Simulation summary

* tetragonal Mg2 O6 Sn1 Zr1 [P4/mmm]: SevenNet-l3i5 (machine-learned potential) lowest zone-center optical phonon frequency (negative if imaginary) -293.7 cm-1
* tetragonal Cd2 N2 Zn1 [I4/mmm], -1.5% strain applied along the [110] axis: DFT (PBEsol) average DOS within approximately ±0.2 eV of the Fermi level 0.096 states/eV per atom, E_strain 0.818 meV/atom, axial stress under uniaxial loading (tensile positive) -1.209 GPa
* trigonal B1 In1 N2 [P3m1]: PET-OMAD-S (machine-learned potential) (remark: doubtful: the cell is unstable against strain in DFT) C11 97.08 GPa, C12 249.0 GPa, C13 110.0 GPa, C33 546.9 GPa, C44 62.70 GPa
* tetragonal Al1 Cu1 Mn6 [P4/mmm]: DFT (PBEsol) (remark: doubtful) V/N 11.4 Å^3/atom
* trigonal Ga4 S1 Se1 Te2 [P3m1]: r2SCAN+D3(BJ) hole effective mass (harmonic mean over directions) 0.209 m_0
* HfZrCN [R3m], -1.6% biaxial strain in the (0001) plane: MACE-MPA-0 (machine-learned potential) V/N 12.0 Å^3/atom
* MoHfS4 [P-6m2]: r2SCAN+D3(BJ) B0 51 GPa
* InGaNAs [Pm], +0.5% biaxial strain in the (001) plane: MACE-MPA-0 (machine-learned potential) V/N 19.6 Å^3/atom
* LiNi3Cu3Sn [Amm2], -2.4% biaxial strain in the (100) plane, other dimensions held: r2SCAN meta-GGA mean nearest-neighbour distance 2.473 Å, smallest first-neighbour distance of copper 2.448 Å, longest Cu–X distance (X = first-shell neighbor) 2.645 Å
* monoclinic Ge1 Pb1 Sb2 Se4 Te1 [Cm]: HSE06@PBE calculated minimum direct band gap 0.594 eV
* rhombohedral Cd2 Ge1 O6 Sn1 [R3]: DFT (PBE) effective mass of electrons 0.16 m_0
* bcc Fe [Im-3m]: DFT (PBEsol) net magnetization 2.16 μB per atom [expt.: saturation moment per atom 2.22 μB (ground state)]
* α-Ta2C, +1.2% isotropic strain within the (0001) plane: DFT (PBEsol) εzz (z normal to the (0001) plane) -0.668 %
* alpha-Ge3N4, +2.4% strain applied along the [0001] axis: DFT-LDA calculated E_gap 2.34 eV
* monoclinic Se1 Te3 W2 [Pm]: rev-vdW-DF2 V/N 24.9 Å^3/atom
* w-BN, biaxially strained by +2.4% in the (0001) plane, cell otherwise fixed: revPBE+D3 E_strain 22.48 meV/atom, mean in-plane stress (negative in compression) 24.11 GPa
* KLaTi2O6 [P4/mmm], -1% biaxial strain in the (001) plane: DFT-LDA (remark: doubtful) hole effective mass (harmonic mean over directions) 1.168 m_0
* monoclinic Ag4 F7 V1 [Cm]: r2SCAN meta-GGA max. atomic spin moment ms 1.870 μ_B
* wurtzite ZnSe [P63mc]: HSE06@PBE calculated E_gap 2.15 eV [expt.: band gap 2.8 eV (wurtzite, 300 K, direct)]
* hexagonal Si1 Sn1 [P6_3mc]: PET-OMat-S (machine-learned potential) total-energy difference E − E_P-3m1 -97.32 meV/atom
* tetragonal Al1 La1 S3 [I-4m2], keeping the LaAlSe3 lattice: PET-OMat-S+D3(BJ) (machine-learned potential) C44 12.97 GPa, VRH Poisson's ratio 0.230, longitudinal acoustic velocity (polycrystalline average) 4.727 km/s, transverse elastic wave velocity in the polycrystal 2.800 km/s, elastic Debye temperature θD 300.0 K
* Mg2PbP2 [P-4m2]: PET-MAD-S 1.6 (machine-learned potential) E_form -0.35 eV atom⁻¹
* Mo1 Se1 Te1, 2D slab, both in-plane lattice constants changed by +4.5%: DFT (PBE) work function Φ 4.82 eV
* tetragonal Cu1 Ir2 [I4/mcm]: PET-OMat-S (machine-learned potential) E_form 0.40 eV atom⁻¹
* rhombohedral Al1 In1 O3 [R3c]: DFT-LDA Hill shear modulus 108.0 GPa, Hill Young's modulus EH 271.3 GPa, C11 394.4 GPa, C12 160.0 GPa, C13 91.95 GPa
* ZnS [P63mc], +2% biaxial strain in the (0001) plane: DFT (PBEsol) V/N 19.8 Å^3/atom [expt.: unstrained ZnS (16-layer polytype, P63mc): volume 19.78 Å³/atom (diffraction)]
* cubic Co3 N1 Tl1 [Pm-3m], antiferromagnetic order between adjacent (111) planes: vdW-DF net magnetization 0.00 μB per atom
* orthorhombic Mo1 W1 [Cmmm], biaxially strained by +2.4% in the (100) plane, cell otherwise fixed: r2SCAN meta-GGA (remark: without LO-TO splitting) highest Γ-point phonon frequency 217 cm-1
* Ga2 S1 Se3 Tl2, 2D slab: DFT (PBEsol) calculated minimum direct band gap 1.057 eV
* orthorhombic As1 Ga1 In1 P1 [Pmm2], -1.5% isotropic strain within the (001) plane: HSE06 hybrid DFT calculated minimum direct band gap 0.945 eV
* monoclinic Ge1 Ni2 Pd2 Si3 [Pm]: DFT (PBE) average DOS within approximately ±0.2 eV of the Fermi level 0.313 states/eV per atom
* Mo1 Te2, 2D slab: DFT (PBEsol) electron affinity 3.74 eV